LDA+U gives TiSiO4 (space group I41md) a volume of 9 Å³ per atom. DFT (PBEsol) predicts that triclinic ordered Cd$_{0.5}$Mg$_{0.5}$O (space group P1, No. 1) has a volume of 14 Å³ per atom. DFT (r2SCAN) predicts that trigonal BaTa$_{2}$O$_{6}$ (space group P-31m, No. 162) has a volume of 16 Å³ per atom. PET-OMat-S (machine-learned potential) gives monoclinic KAuS$_{3}$ (space group C2/c, No. 15) a volume of 29 Å³ per atom. SG4 predicts that tetragonal Cs$_{2}$RbTcO$_{4}$ (space group I-42m, No. 121) has a volume of 24 Å³ per atom. DFT (r2SCAN) predicts that monoclinic ordered Hf$_{0.5}$Zr$_{0.5}$Ta$_{2}$MoC$_{3}$ (space group Pm, No. 6) has a volume of 12 Å³ per atom. DFT (r2SCAN) predicts that KRuO3 (space group R-3m) has a volume of 14 Å³ per atom. hybrid DFT (HSE06) predicts that rhombohedral Ra$_{2}$AsI (space group R-3m, No. 166) has a volume of 46 Å³ per atom. DFT (PBEsol) predicts that orthorhombic BaZn$_{2}$Ga$_{5}$ (space group Immm, No. 71) has a volume of 20 Å³ per atom. SevenNet-l3i5+D3(BJ) (machine-learned potential) predicts that BaPbO2 (space group Pmc21) has a volume of 20 Å³ per atom. DFT (r2SCAN) predicts that rhombohedral ordered In$_{0.5}$Ga$_{0.5}$S$_{0.25}$Te$_{0.75}$ (space group R3m, No. 160) has a volume of 26 Å³ per atom. hybrid DFT (HSE06) predicts that monoclinic AcCN$_{2}$F (space group P2$_{1}$/m, No. 11) has a volume of 15 Å³ per atom. r²SCAN+D3(BJ) predicts that NbW2Mo2S10 (space group Cm) has a volume of 18 Å³ per atom. DFT (r2SCAN) gives orthorhombic Li$_{2}$CuAs (space group Cmcm, No. 63) a volume of 16 Å³ per atom. When LuVO4 (I41/amd) is measured, the volume is 12.80 Å³/atom (298 K, diffraction). hybrid DFT (HSE06) gives zircon-type LuVO$_{4}$ (space group I4$_{1}$/amd, No. 141) a volume of 13 Å³ per atom. SevenNet-0 (machine-learned potential) gives Co6BSn2 (space group Fm-3m) a volume of 12 Å³ per atom. Stillinger-Weber (force field) predicts that monoclinic ordered Zn$_{0.5}$Hg$_{0.5}$S$_{0.5}$Se$_{0.5}$ (space group Cc, No. 9) has a volume of 24 Å³ per atom. PET-OMAD-S (machine-learned potential) predicts that tetragonal Ta$_{5}$Ti$_{6}$NbAl$_{12}$ (space group I4/mmm, No. 139) has a volume of 16 Å³ per atom. DFT (r2SCAN) gives TaMo2Si4 (space group Amm2) a volume of 14 Å³ per atom. DFT (PBEsol) predicts that cubic NbNi$_{4}$Al (space group F-43m, No. 216) has a volume of 12 Å³ per atom. DFT (r2SCAN) predicts that Fe2CoNi3 (space group P-3m1) has a volume of 11 Å³ per atom. SCAN+rVV10 predicts that monoclinic ordered Cs$_{1.5}$K$_{1.5}$H$_{2}$F (space group C2, No. 5) has a volume of 25 Å³ per atom. PET-OMat-S (machine-learned potential) predicts that monoclinic Sr$_{2}$CaSnTe$_{4}$ (space group P2/m, No. 10) has a volume of 36 Å³ per atom. DFT (r2SCAN) predicts that rhombohedral V$_{3}$Ru$_{4}$Zn (space group R-3m, No. 166) has a volume of 13 Å³ per atom.